Task: estimate the HSE06 result for S2Te2TiW [P-6m2].
Answer: largest spin moment on one atom 0.342 μB

Q: What does HSEsol give for BrClTi [P4/nmm]?
A: The largest spin moment on one atom is 1.740 μB.

Q: What does PBE+D3(BJ) give for GeCrTe3 [R-3]?
A: The largest spin moment on one atom is 2.804 μB.
As measured, it has an ordered moment of 3 μB (layered van der Waals crystal, ferromagnetic, single crystal, for Cr, 10 K, magnetization).

Task: estimate the r2SCAN result for ilmenite-type NiO3Ti (remark: not the ground state).
Answer: largest spin moment on one atom 1.610 μB
Experiment gives NiO3Ti (R-3) an ordered moment of 2.25 μB (powder, for Ni, neutron diffraction).

Q: What does PBEsol give for a (11-20) slab of FePd [R-3m] (4.0 Å film) (remark: doubtful: differences from other cells or methods may come from unequal k-meshes, smearings or other settings)?
A: The largest spin moment on one atom is 2.965 μB.

Q: What does SCAN give for HfO4V [Pc]?
A: The largest spin moment on one atom is 1.009 μB.

Q: What does rev-vdW-DF2 give for a 2D slab of CrPSe4 [C2/m] (2 layers)?
A: The largest spin moment on one atom is 2.800 μB.

Q: What does HSE06 give for rutile CrO2 [P42/mnm]?
A: The largest spin moment on one atom is 2.321 μB.